First-principles data

Within PBEsol, Lu substituting for Sn in α-PbO2-type SnO2 [Pbcn] (25% Lu) is found to have a calculated maximum gap around the Fermi energy of 1.969 eV and a calculated occupied-unoccupied gap of 0.000 eV. As measured, SnO2 (Pbcn) has a band gap of 3.74 eV (film, optical transmission).
Within r²SCAN, orthorhombic Cr2 Mn1 O8 Ta1 [Cmmm] (remark: not the ground state) is found to have an E$_{form}$ of -2.4 eV per atom.
Within r2SCAN+rVV10, NiAuIn4 [P4/mmm] is found to have a mean atomic volume of 21 Å^3/atom.
Antimony incorporated on the tellurium sublattice (Sb$_{Te}$) in tetragonal Mg2 Si1 Te4 [I$\bar{4}$2m] (1 out of 20) was studied in r²SCAN, where its substitution energy equals 1.6 eV.
the (010) monoclinic Cd4 Hg1 Te5 surface [Cm] (6.9 Å thick film) was studied in HSE06, where its E$_{vac}$ − E$_{CBM}$ equals 3.6 eV.
D03-ordered Fe$_{3}$Al was studied in PBEsol, where its electronic density of states near the Fermi level (within about 0.4 eV) equals 1.050 states/eV per atom, its spin polarization P close to the Fermi level equals -17.63 % and its largest atomic spin magnetic moment equals 2.343 μ_B. As measured, it has an ordered moment of 1.46 μB (D03, for Fe, 298 K, A site, neutron diffraction).
Within LDA, a neutral In-on-As antisite in InGa2N2As [P3m1] (24-atom cell) is found to have an electronic density of states near the Fermi level (within about 0.4 eV) of 0.088 states/eV per atom.
Within PBEsol, a slab model of the (100) surface of Ag1 Ca1 Pd1 Si2 (≈10 Å thick, Ag → Cd substitution at the outermost Ag sites) is found to have an electronic density of states near the Fermi level (within about 0.2 eV) of 0.455 states/eV per atom.